Within LDA, ReBiO4 in Cmcm (-3% uniaxial strain along [001]) is found to have a lattice parameter along the a axis of 3.854 Å, a lattice parameter b of 15.11 Å, a c lattice constant of 5.303 Å, a calculated density of 9.880 g/cc, an average nearest-neighbour interatomic distance of 1.985 Å and a shortest Re–neighbor distance in the first coordination shell of 1.854 Å. Experimentally, ReBiO4 (Cmcm) has a = 3.839, b = 14.914, c = 5.534 Å (diffraction, on the paper's own axes).